{"formula": "Na2InGaH4", "sg": "Amm2, #38", "case": "uniaxial strain ∥ [001]: +0.8%", "xc": "SOGGA11", "remark": "doubtful", "static refractive index n(0) averaged over directions": 2.790}
{"formula": "Cd3SeSTe", "sg": "C2221, #20", "xc": "GGA-PBEsol", "average volume per atom [Å³ per atom]": 28.8}
{"formula": "Mg2GeO4", "sg": "Fd-3m", "case": "-1.5% uniaxial strain along [001]", "xc": "HSE06", "calculated Eg (direct) [eV]": 5.296, "E_strained − E_unstrained [meV/atom]": 1.599, "applied uniaxial stress (σ > 0 for tension) [GPa]": -3.397, "measured": "Mg2GeO4 (spinel, Fd-3m): optical gap 5.1 eV (film, spectroscopic ellipsometry)"}
{"formula": "CsI2Cl", "sg": "R-3m, #166", "xc": "TM", "calculated Eg [eV]": 1.46}
{"formula": "NbTaMo4", "sg": "Cmmm", "xc": "HSE06", "remark": "without LO-TO splitting", "highest phonon wavenumber at q = 0 (without LO–TO splitting) [1/cm]": 290}
{"formula": "SrMgS2O8", "sg": "R-3, #148", "case": "(0001) plane strained biaxially by +1.5%", "xc": "HISS", "calculated Eg (direct) [eV]": 9.365, "E_strained − E_unstrained [meV/atom]": 2.086, "average in-plane stress (tensile positive) [GPa]": 1.858}
{"formula": "wurtzite BeS", "sg": "P63mc", "xc": "GGA-PBEsol", "calculated Eg [eV]": 3.45, "measured": "BeS (F-43m): band gap 5.5 eV"}
{"formula": "CsTlSe", "sg": "P4/nmm", "xc": "MS-B86bl", "ΔEf [eV atom⁻¹]": -0.70}
{"formula": "InPS3", "sg": "C2/m, #12", "xc": "r²SCAN+D3(BJ)", "ΔEf [eV atom⁻¹]": -0.32}
{"formula": "TaV2Mo3", "sg": "Cmmm, #65", "xc": "PET-MAD-S 1.6 (machine-learned potential)", "lowest zone-centre optic mode frequency (negative when imaginary) [1/cm]": 126.7}
{"formula": "Co2NiRu5", "sg": "I4/mmm, #139", "xc": "GGA-PBEsol", "mixing enthalpy with respect to P4/mmm CoNi3 and P4/mmm CoRu3 [meV/atom]": 42.78, "VRH Poisson's ratio": 0.274, "polycrystalline longitudinal sound velocity [km s⁻¹]": 6.681, "polycrystalline transverse sound velocity [km s⁻¹]": 3.730, "Debye temperature from elastic constants [K]": 536.7}
{"formula": "Hg4C4PN7", "sg": "P1, #1", "xc": "rVV10", "average volume per atom [Å³ per atom]": 17.2}
{"formula": "Ba2CoGa", "sg": "R3m, #160", "xc": "r²SCAN+rVV10", "average volume per atom [Å³ per atom]": 34.5}
{"formula": "BaCa2C3N6", "sg": "C2/m, #12", "xc": "GGA-PBEsol", "density ρ [g/cc]": 2.934, "mean distance to the closest neighbouring atom [angstrom]": 1.567, "unit-cell edge length a [angstrom]": 6.666, "cell parameter along the b axis [angstrom]": 11.54, "lattice parameter c [angstrom]": 5.456, "β angle of the conventional unit cell [°]": 114.4}
{"formula": "Ru2PtIn", "sg": "I4/mmm, #139", "xc": "r²SCAN", "ρλ along the c-axis [10⁻¹⁶ Ω m²]": 11.71}
{"formula": "CdBe3S3Se", "sg": "Pmm2", "xc": "r²SCAN", "remark": "without LO-TO splitting", "highest phonon wavenumber at q = 0 (without LO–TO splitting) [1/cm]": 613}
{"formula": "NaAgCdGeSe4", "sg": "I-4, #82", "xc": "HSE06", "remark": "without LO-TO splitting", "highest phonon wavenumber at q = 0 (without LO–TO splitting) [1/cm]": 280}
{"formula": "Mn3Pt2", "sg": "P4/mmm, #123", "case": "uniaxial strain ∥ [100]: +2%", "xc": "PET-OMat-S (machine-learned potential)", "remark": "not the ground state; without LO-TO splitting", "highest phonon wavenumber at q = 0 (without LO–TO splitting) [1/cm]": 253}
{"formula": "bismuthinite (bismuth sulfide)", "sg": "Pnma, #62", "xc": "r²SCAN+D3(BJ)", "unit-cell edge length a [angstrom]": 11.36, "cell parameter along the b axis [angstrom]": 3.982, "lattice parameter c [angstrom]": 11.07, "density ρ [g/cc]": 6.822, "mean distance to the closest neighbouring atom [angstrom]": 2.653, "average nearest-neighbor distance for sulfur atoms [angstrom]": 2.662, "measured": "a = 11.345, b = 3.994, c = 11.193 Å (diffraction, on the paper's own axes), density 6.81 g/cm³ (bismuthinite, mineral, from specific gravity)"}
{"formula": "SnSi5Ge4", "sg": "Imm2, #44", "xc": "PET-OMAD-S (machine-learned potential)", "ΔEf [eV atom⁻¹]": 0.05}
{"formula": "ZrMoNi2Ge4", "sg": "P4mm, #99", "xc": "r²SCAN", "magnetization M [μ_B/atom]": 0.12}
{"formula": "PdAg4Sn", "sg": "C2/m, #12", "xc": "AM05", "ΔEf [eV atom⁻¹]": -0.10}
{"formula": "Mg2NiO3", "sg": "Immm, #71", "case": "-1.5% [100] uniaxial strain, lateral dimensions fixed", "xc": "PBE0-1/3", "highest Γ-point phonon frequency of the simulation cell [1/cm]": 605.3, "max. atomic spin moment ms [μ_B]": 1.754, "E_strained − E_unstrained [meV/atom]": 2.429, "applied uniaxial stress (σ > 0 for tension) [GPa]": -5.789}
{"formula": "LiCuH", "sg": "P4/mmm, #123", "case": "in the unit cell of LiPdH", "xc": "r²SCAN", "in-plane ρ0 × λ (⊥ c) [10⁻¹⁶ Ω m²]": 8.820, "ρλ along the c-axis [10⁻¹⁶ Ω m²]": 11.35}
{"formula": "InGaAl2P4", "sg": "P-42m, #111", "xc": "GW (G₀W₀@r²SCAN)", "calculated Eg [eV]": 2.25}
{"formula": "Cu2ZnHfS4", "sg": "I-42m, #121", "xc": "optB88-vdW", "average volume per atom [Å³ per atom]": 20.3}
{"formula": "MnPtNi4", "sg": "Cmmm", "case": "-1.5% uniaxial strain along [100]", "xc": "GGA-PBEsol", "electronic DOS in a window of about ±0.2 eV centered on the Fermi energy [states/eV per atom]": 1.032, "spin polarization near EF [%]": -31.72, "max. atomic spin moment ms [μ_B]": 3.251, "E_strained − E_unstrained [meV/atom]": 1.504, "applied uniaxial stress (σ > 0 for tension) [GPa]": -2.708}
{"formula": "BeCN2", "sg": "I-4m2, #119", "case": "P = 5 GPa", "xc": "GGA-PBEsol", "remark": "without LO-TO splitting", "highest phonon wavenumber at q = 0 (without LO–TO splitting) [1/cm]": 2198}
{"formula": "CaP2N4", "sg": "Cc", "xc": "BEEF-vdW", "average volume per atom [Å³ per atom]": 11.9}
{"formula": "CaLaAuCu", "sg": "Amm2", "xc": "GGA-PBEsol", "K0 [GPa]": 56}
{"formula": "HfTaNb", "sg": "Imma, #74", "xc": "PET-MAD-S 1.6 (machine-learned potential)", "isotropic shear modulus μ (Hill approximation) [GPa]": 62.15, "isotropic Young's modulus in the Voigt–Reuss–Hill (VRH) scheme [GPa]": 159.7, "VRH Poisson's ratio": 0.285, "polycrystalline longitudinal sound velocity [km s⁻¹]": 4.074, "polycrystalline transverse sound velocity [km s⁻¹]": 2.235, "Debye temperature from elastic constants [K]": 272.7, "measured": "HfTaNb (alloy, Im-3m): Debye temperature 189 K (calorimetric, relaxation calorimetry)"}
{"formula": "cobalt monosilicide", "sg": "Pnma, #62", "case": "(001) plane strained biaxially by +2.4%", "xc": "GFN1-xTB (tight binding)", "remark": "doubtful: it relaxed to a cell whose proportions differ from the given one's by over 8%", "lowest zone-centre optic mode frequency (negative when imaginary) [1/cm]": 104.2}